Computed values

compound, space group, system, method, result, lab value
yttrium scandium antimonide (Y₃ScSb₄), No. 221, -, PET-OMAD-S (machine-learned potential), VRH shear modulus G 34.36 GPa; VRH Young's modulus 86.84 GPa; highest zone-center phonon frequency of the computed cell 179.6 cm^-1; excess enthalpy over a mechanical mixture of Fm3̄m YSb and Fm3̄m ScSb 23.88 meV/atom; Poisson's ratio (Hill) 0.264; polycrystalline longitudinal sound velocity 4.229 km s⁻¹, -
ordered Sn₀.₅Ge₀.₂₅Si₀.₂₅, No. 115, +3.6% biaxial strain in the (001) plane, DFT (PBEsol), VRH shear modulus G 33.08 GPa; VRH Young's modulus 80.38 GPa; elastic constant C11 93.17 GPa; elastic constant C12 14.59 GPa; elastic constant C13 34.19 GPa; elastic constant C33 70.95 GPa, -
cubic strontium dichloride, -, -, DFT-LDA, VRH shear modulus G 16.59 GPa; VRH Young's modulus 44.24 GPa; elastic constant C11 81.42 GPa; elastic constant C12 25.59 GPa; elastic constant C44 11.55 GPa, "shear modulus = 16.1 GPa (fluorite), C11 = 70.2 GPa (195 K, ultrasonic pulse echo), C12 = 17.3 GPa (195 K, ultrasonic pulse echo), C44 = 9.45 GPa (fluorite, single crystal, 300 K, ultrasonic)"
BaSrNBr, P2/m, -, DFT (PBEsol), VRH shear modulus G 23.27 GPa; VRH Young's modulus 59.72 GPa; highest zone-center phonon frequency of the computed cell 386.0 cm^-1; excess enthalpy over a mechanical mixture of R3̄m Sr₂NBr and R3̄m Ba₂NBr 26.36 meV/atom; Poisson's ratio (Hill) 0.283; polycrystalline longitudinal sound velocity 3.907 km s⁻¹, -
rock salt lead monosulfide, -, -, DFT-LDA, VRH shear modulus G 35.15 GPa; VRH Young's modulus 89.40 GPa; elastic constant C11 163.8 GPa; elastic constant C12 16.05 GPa; elastic constant C44 20.28 GPa; highest zone-center phonon frequency of the computed cell 119.8 cm^-1, "shear modulus = 31.9 GPa (galena, 298 K, isotropic average), Young's modulus = 71.5 GPa (galena), C11 = 127 GPa (rock salt, 300 K), C12 = 29.8 GPa (cubic), C44 = 23 GPa (300 K)"
vanadium aluminum nitride (VAlN₂), No. 115, -, MACE-MPA-0 (machine-learned potential), VRH shear modulus G 41.97 GPa; VRH Young's modulus 115.5 GPa; elastic constant C11 213.7 GPa; elastic constant C12 111.3 GPa; elastic constant C13 127.9 GPa; elastic constant C33 238.0 GPa, -
SrGaGeH, P3m1, -, DFT (PBEsol), VRH shear modulus G 42.48 GPa; VRH Young's modulus 100.3 GPa; elastic constant C11 141.7 GPa; elastic constant C12 32.91 GPa; elastic constant C13 22.49 GPa; elastic constant C33 65.80 GPa, -
AlB2-type ScB2, P6/mmm, -, PET-OMAD-S (machine-learned potential), VRH shear modulus G 181.2 GPa; VRH Young's modulus 405.8 GPa; elastic constant C11 472.1 GPa; elastic constant C12 53.68 GPa; elastic constant C13 60.23 GPa; elastic constant C33 328.7 GPa, Young's modulus = 480 GPa (experiment quoted from Levchenko et al.)
ordered PbTe₀.₅Se₀.₅, No. 123, -, DFT (PBEsol), VRH shear modulus G 27.81 GPa; VRH Young's modulus 70.24 GPa; highest zone-center phonon frequency of the computed cell 101.1 cm^-1; Poisson's ratio (Hill) 0.263; polycrystalline longitudinal sound velocity 3.223 km s⁻¹; transverse elastic wave velocity in the polycrystal 1.829 km s⁻¹, -
B1 potassium fluoride, -, -, DFT (PBE), VRH shear modulus G 16.78 GPa; VRH Young's modulus 42.32 GPa; elastic constant C11 60.43 GPa; elastic constant C12 14.04 GPa; elastic constant C44 13.48 GPa, "shear modulus = 16 GPa, Young's modulus = 42.58 GPa (NaCl structure, polycrystal, 298 K, Voigt-Reuss-Hill average of single-crystal constants, from single-crystal elastic constants), C11 = 65.6 GPa (NaCl structure, single crystal, 298 K, adiabatic, ultrasonic), C12 = 15 GPa (rocksalt), C44 = 12.32 GPa (single crystal, 300 K)"
ordered Sn₀.₅Si₀.₅O₂, No. 109, -, PET-OMAD-S (machine-learned potential), VRH shear modulus G 97.14 GPa; VRH Young's modulus 252.8 GPa; highest zone-center phonon frequency of the computed cell 852.2 cm^-1; Poisson's ratio (Hill) 0.301; polycrystalline longitudinal sound velocity 7.657 km s⁻¹; transverse elastic wave velocity in the polycrystal 4.084 km s⁻¹, -
GaAl₂PAs₂, No. 8, -, PET-OMAD-S (machine-learned potential), VRH shear modulus G 37.77 GPa; VRH Young's modulus 96.23 GPa; Poisson's ratio (Hill) 0.274; empirically estimated Vickers hardness 5.703 GPa; polycrystalline longitudinal sound velocity 5.623 km s⁻¹; transverse elastic wave velocity in the polycrystal 3.137 km s⁻¹, -
Ti2RuMo, P4/mmm, -, PET-OMAD-S (machine-learned potential), VRH shear modulus G 55.98 GPa; VRH Young's modulus 152.5 GPa; elastic constant C11 291.9 GPa; elastic constant C12 140.8 GPa; elastic constant C13 123.9 GPa; elastic constant C33 300.2 GPa, -
rubidium palladium carbide (Rb₂PdC₂), No. 164, -, DFT (PBEsol), VRH shear modulus G 14.94 GPa; VRH Young's modulus 39.25 GPa; elastic constant C11 36.14 GPa; elastic constant C12 17.52 GPa; elastic constant C13 10.00 GPa; elastic constant C33 253.0 GPa, -
barium magnesium antimonide (BaMg₂Sb₂), No. 164, -, PET-OMAD-S (machine-learned potential), VRH shear modulus G 23.49 GPa; VRH Young's modulus 58.18 GPa; elastic constant C11 68.53 GPa; elastic constant C12 21.26 GPa; elastic constant C13 23.09 GPa; elastic constant C33 61.92 GPa, -
stannite Cu2ZnGeSe4, I-42m, -, PET-OMAD-S (machine-learned potential), VRH shear modulus G 26.40 GPa; VRH Young's modulus 69.99 GPa; elastic constant C11 88.09 GPa; elastic constant C12 56.42 GPa; elastic constant C13 56.24 GPa; elastic constant C33 87.95 GPa, -